Computed values

Ga₂TeSe [P-6m2], under uniaxial strain of +2.4% in the [11-20] direction
functional: PET-OMAD-S+D3(BJ) (machine-learned potential)
volume: 25.6 Å³/atom

In4As2NP [Cm]
functional: HISS+SOC
volume: 23.5 Å³/atom

L12 Ni₃Fe [Pm-3m], under uniaxial strain of -1% in the [110] direction
functional: HSE06
volume: 11.2 Å³/atom
experiment: unstrained Ni3Fe (Pm-3m): volume = 11.14 Å³/atom (diffraction)

Ag₃AuTeSe [Cm]
functional: rVV10
volume: 26.4 Å³/atom

YAgSe₂ [C2/m], (010) plane strained biaxially by +1%
functional: SevenNet-l3i5 (machine-learned potential)
volume: 26.7 Å³/atom

Cu₁₀SnGe [C2/m], at 1.5 gigapascals
functional: PET-OMat-S (machine-learned potential)
volume: 12.9 Å³/atom

Cd₅Se₄Te [R3m]
functional: vdW-DF-cx
volume: 29.9 Å³/atom

BaCaN₄ [C2]
functional: r2SCAN
volume: 15.5 Å³/atom

Cu₂SnBr₆ [R-3], at 2 gigapascals
functional: r2SCAN+D3(BJ)
volume: 24.9 Å³/atom

HfNbV₂N₄ [P3m1]
functional: LDA
volume: 9.5 Å³/atom

inverse perovskite Sr₃PbO, (110) plane strained biaxially by +1%
functional: PET-OMAD-S (machine-learned potential)
volume: 27.2 Å³/atom
experiment: unstrained Sr3PbO (Pm-3m): volume = 27.32 Å³/atom (diffraction)

Ti4PtAg [Cmmm]
functional: HSE06
remark: doubtful: it relaxed to a cell whose proportions differ from the given one's by over 8%
volume: 16.4 Å³/atom

L12 TiPt₃ [Pm-3m]
functional: optB88-vdW
volume: 15.4 Å³/atom
experiment: volume = 14.80 Å³/atom (diffraction)

Tl₂CdF₄ [I4/mmm]
functional: r2SCAN
volume: 18.9 Å³/atom

Cu6MgAl [Fm-3m]
functional: PBEsol
volume: 12.3 Å³/atom

monoclinic hafnium(IV) oxide [P2₁/c]
functional: PET-MAD-S 1.6 (machine-learned potential)
volume: 11.6 Å³/atom
experiment: volume = 11.53 Å³/atom (diffraction)